Calculated properties

## GaAlPSb (space group Pmm2)
PET-OMAD-S (machine-learned potential) results
lowest optical phonon at the zone centre (negative if imaginary): 74.98 cm⁻¹

## CoAuIn2 (space group Cmmm), +3% biaxial strain in the (100) plane, other dimensions held
GGA-PBE results
remark: doubtful: the average over energy may be far from the value at the Fermi level itself, and can even change the other way
density of states within about 0.4 eV of the Fermi level: 0.679 states/eV per atom
spin polarisation near the Fermi level: -44.04 %

## IrCo3Si4 (space group R3), +1% uniaxial strain along [0001]
GGA-PBE results
mean transverse strain: -0.308 %

## PbGe₇ (space group Pmm2), [100], [010] shear strain component = +3%
r²SCAN results
density of states within about 0.2 eV of the Fermi level: 0.040 states/eV per atom
energy relative to the unstrained cell: 2.169 meV/atom
shear stress: 0.933 GPa

## CuGaSeTe (space group I212121), +1% biaxial strain in the (001) plane
LDA results
remark: doubtful: the gap is so narrow that the bands may be crossed or inverted
calculated smallest direct gap: 0.099 eV
expt.: CuGaSeTe (I-42d): band gap 1.5 eV (film, optical transmittance and reflectance)

## PbTi₂SnO₆ (space group P4/mmm)
GGA-PBE results
remark: doubtful
mean electron effective mass: 0.68 electron masses

## LiGaO₂ (space group P4/mmm), -0.8% uniaxial strain parallel to [001]
SevenNet-l3i5+D3(BJ) (machine-learned potential) results
lowest optical phonon at the zone centre (negative if imaginary): 82.79 cm⁻¹

## Hf2TiS3Se3, sheet
HSE results
electron affinity: 5.07 eV

## Ru₄Ge₃Sn (space group R3), ε_biax = +2.4% in the (0001) plane, all other strains zero
GGA-PBEsol results
energy relative to the unstrained cell: 20.80 meV/atom
mean in-plane stress, positive in tension: 9.323 GPa

## Fe2CuAl (space group Pmmm)
GGA-PBEsol results
volume: 11.8 Å³ per atom

## SbGaPAs (space group R3m)
LDA results
remark: doubtful: it relaxed to a cell whose proportions differ from the given one's by over 8%
formation energy: 0.07 eV per atom

## NbSe₂, isolated sheet
GGA-PBE results
work function: 4.91 eV